Calculated properties

crystal, symmetry, case, theory, remark, result, experimental value
Zn3In2F8, "C2/m, #12", -, r2SCAN+rVV10, -, shear modulus G 8 GPa; modulus of elasticity in tension 21 GPa, -
Y2CTe (10-10) surface, "P63/mmc, #194", -, r2SCAN, -, surface formation energy 0.76 J/m², -
MnNi4Zn3 (01-18) surface, "R-3m, #166", -, "PET-MAD, on structures that it relaxed and DFT didn't", "on (01−18), next to Mn and Ni", MLIP energy of adjacent coadsorbed H2S fragments (MLIP-relaxed structures) -2.36 eV, -
Ga4SnSb2Te, "I-42m, #121", fluorine interstitial defect (F_i), "r2SCAN+rVV10, against HSE06's band edges", -, donor ionization energy 0.64 eV; defect acceptor level above the valence band edge 0.15 eV; depth of the deepest CTL from the closest band edge 0.15 eV, -
nickel arsenate, "P21/c, #14", -, r2SCAN+U, -, volume 11.4 Å³/atom, Ni3(AsO4)2 (Cmce): volume 10.51 Å³/atom (diffraction)
Ag2CdSiSe3S, "Pc, #7", -, r2SCAN+rVV10, -, net magnetization 0.00 μB/atom, -
Zr3Ti2Ga3 (10-12) surface, "P63/mcm, #193", -, r2SCAN, -, work function Φ 4.07 eV, -
SmNiSi3, Cmmm, -, r2SCAN, -, bulk modulus B 125 GPa, -
FeNiAs4, "P2/m, #10", -, r2SCAN, -, ΔE for the lowest-energy site swap of two unlike atoms 0.31 eV, -
Sc3PtSi3, "Pnma, #62", -, r2SCAN, -, average energy of a set of vacancies 1.83 eV, -
La2ZrO5 (101) surface, "Pnma, #62", -, the study of adsorption in HSE06+D4 (starting from r2SCAN's structures), -, ΔE_ads of F (HSE06-D4) 0.73 eV, -
zinc arsenate, "P21/c, #14", -, r2SCAN+rVV10, -, depth of the in-gap state of the self-trapped hole 1.60 eV; self-trapped hole (STH) binding energy 0.62 eV, -